Calculated properties

Compound & Space group & experimental value & Theory & Result \\
\hline
spinel Co$_3$O$_4$ & - & - & r2SCAN & C44 112 GPa; C66 112 GPa \\
yttrium aluminum garnet (Y$_3$Al$_5$O$_{12}$) & - & C44 115 GPa (garnet, single crystal, 298 K) & r2SCAN & C44 115 GPa; C66 115 GPa \\
ceria (CeO$_2$) & - & C44 60 GPa (Brillouin scattering) & r2SCAN & C44 54.9 GPa; C66 54.9 GPa \\
magnesite (MgCO3) & R-3c & C44 54.8 GPa (magnesite), C66 93 GPa (Brillouin scattering) & r2SCAN & C44 60.5 GPa; C66 98.9 GPa \\
mullite-type Bi$_2$Ga$_4$O$_9$ & - & - & r2SCAN & C44 68.8 GPa; C66 77.4 GPa \\
NaVSi$_2$O$_6$ pyroxene & - & - & r2SCAN & C44 69.5 GPa; C66 99.2 GPa \\
rock-salt SrTe & - & - & r2SCAN & C44 16.3 GPa; C66 16.3 GPa \\
hcp Re & No. 194 & C44 160.6 GPa (hexagonal, single crystal, 298 K), C66 171.4 GPa (hexagonal, single crystal, 298 K) & r2SCAN & C44 156 GPa; C66 183 GPa \\
spinel ZnGa$_2$O$_4$ & - & - & r2SCAN & C44 117 GPa; C66 117 GPa \\
CsMnBr$_3$ & No. 194 & C44 2.9 GPa (single crystal, 298 K, ultrasonic phase comparison) & r2SCAN & C44 3.1 GPa \\
β-AgI & - & C44 3.73 GPa (295 K), C66 3.99 GPa (wurtzite, 298 K) & r2SCAN & C44 4.1 GPa; C66 4.5 GPa \\
CaCu5-type LaNi$_5$ & - & C44 59.9 GPa (hexagonal) & r2SCAN & C44 66.4 GPa; C66 50.2 GPa \\
Al & Fm-3m & C44 28.5 GPa (single crystal, 293 K, ultrasonic) & HSEsol & C44 34.8 GPa; C66 34.8 GPa \\
fluorite-type AuGa$_2$ & - & - & r2SCAN & C44 26.1 GPa; C66 26.1 GPa \\
CrAs & No. 62 & - & r2SCAN & C44 99.1 GPa; C66 56.9 GPa \\
C15 HfV2 & Fd-3m & C44 17 GPa (200 K, sound velocity) & r2SCAN & C44 29.2 GPa; C66 55.1 GPa \\